Simulation summary

PBEsol gives Ni3Pt2Fe3 (space group Pmmm) (-0.5% isotropic strain within the (010) plane) a lattice constant a of 3.614 Å, a lattice constant b of 3.684 Å, a lattice constant c of 7.194 Å, a density of 12.72 g/cm³, a mean distance to the nearest neighbour of 2.548 Å and a shortest distance from Pt to its first shell of neighbours of 2.543 Å.

PBE gives Zn2CdMgO4 (space group Cm) (-1% isotropic strain within the (001) plane) a lattice constant a of 12.14 Å, a lattice constant b of 3.338 Å, a lattice constant c of 5.872 Å, a density of 5.192 g/cm³, a mean distance to the nearest neighbour of 2.014 Å and a shortest distance from Cd to its first shell of neighbours of 2.169 Å.

PBE predicts that Ga2Cd2Co (space group I4_1/amd) has a lattice constant a of 4.309 Å and a lattice constant c of 20.12 Å.

When TiLaO3 (orthorhombic perovskite, GdFeO3-type, Pnma) is measured, a = 5.634, b = 5.616, c = 7.915 Å (293 K, Pbnm setting, high-resolution neutron powder diffraction, on the paper's own axes). PBEsol predicts that orthorhombic TiLaO3 (+1.5% isotropic strain within the (001) plane) has a lattice constant a of 5.664 Å, a lattice constant b of 7.952 Å, a lattice constant c of 5.424 Å, a density of 6.384 g/cm³, a mean distance to the nearest neighbour of 2.098 Å and a shortest distance from O to its first shell of neighbours of 2.004 Å.

r2SCAN predicts that Nb2LiNaO6 (space group R3) (uniaxial strain ε = -1.6% along [0001]) has a lattice constant a of 5.351 Å, a lattice constant c of 13.64 Å, a density of 4.591 g/cm³, a mean distance to the nearest neighbour of 1.952 Å, a shortest distance from Na to its first shell of neighbours of 2.275 Å and a longest distance from Na to its first shell of neighbours of 2.477 Å.

r2SCAN predicts that GaIn6SbAs6 (space group R3m) (pressurized to 0.5 GPa) has a lattice constant a of 4.312 Å, a lattice constant c of 73.87 Å, a density of 5.570 g/cm³, a mean distance to the nearest neighbour of 2.612 Å, a shortest distance from In to its first shell of neighbours of 2.637 Å and a longest distance from In to its first shell of neighbours of 2.829 Å.

PBEsol predicts that ordered InP0.5As0.5 (space group Fdd2) has a lattice constant a of 8.463 Å, a lattice constant b of 8.470 Å, a lattice constant c of 11.94 Å, a density of 5.206 g/cm³ and a mean distance to the nearest neighbour of 2.571 Å.

PBE+U predicts that CsCuMnF6 (space group C2/c) has a lattice constant a of 10.34 Å, a lattice constant b of 10.79 Å, a lattice constant c of 7.189 Å and a β of the conventional cell of 132.1 °.

PBEsol gives AgAl3 (space group Cmmm) a lattice constant a of 5.674 Å, a lattice constant b of 7.998 Å, a lattice constant c of 2.868 Å, a density of 4.818 g/cm³, a mean distance to the nearest neighbour of 2.837 Å and a shortest distance from Al to its first shell of neighbours of 2.837 Å.

PBEsol gives CuIrMo2 (space group Pmm2) (pressurized to 2 GPa) a lattice constant a of 2.699 Å, a lattice constant b of 4.349 Å, a lattice constant c of 4.747 Å, a density of 13.34 g/cm³, a mean distance to the nearest neighbour of 2.673 Å and a shortest distance from Ir to its first shell of neighbours of 2.662 Å.

PBE predicts that NdAgO2 (space group I4_1/amd) has a lattice constant a of 4.675 Å, a lattice constant c of 11.70 Å, a density of 7.382 g/cm³ and a mean distance to the nearest neighbour of 2.381 Å.

PBEsol gives AlGa2PAs2 (space group Pm) (+2% isotropic strain within the (001) plane) a lattice constant a of 6.987 Å, a lattice constant b of 4.039 Å, a lattice constant c of 9.598 Å, a density of 4.258 g/cm³, a mean distance to the nearest neighbour of 2.421 Å and a shortest distance from Al to its first shell of neighbours of 2.435 Å.

PBE+U gives VLiNaF6 (space group P1) a lattice constant a of 5.031 Å, a lattice constant b of 8.890 Å and a lattice constant c of 8.911 Å.

PBE predicts that ScGe2NbO6 (space group Amm2) (-3% isotropic strain within the (001) plane) has a lattice constant a of 7.688 Å, a lattice constant b of 5.706 Å, a lattice constant c of 6.244 Å, a density of 4.597 g/cm³, a mean distance to the nearest neighbour of 1.926 Å and a shortest distance from Nb to its first shell of neighbours of 1.822 Å.

In experiments on unstrained TiPbO3 (P4mm), a = 3.896 Å (perovskite cell, c/a 1.063) and the density is 7.72 g/cm³ (ceramic). LDA gives TiPbO3 (space group P4mm) (+3.6% isotropic strain within the (001) plane) a lattice constant a of 4.004 Å, a lattice constant c of 3.868 Å, a density of 8.115 g/cm³, a mean distance to the nearest neighbour of 2.032 Å, a shortest distance from O to its first shell of neighbours of 1.799 Å and a longest distance from O to its first shell of neighbours of 2.011 Å.

PBE+D3(BJ) gives PtSeTe (space group P3m1) a lattice constant a of 3.918 Å, a lattice constant c of 4.889 Å, a density of 10.26 g/cm³, a mean distance to the nearest neighbour of 2.609 Å, a shortest distance from Se to its first shell of neighbours of 2.588 Å and a longest distance from Se to its first shell of neighbours of 2.588 Å.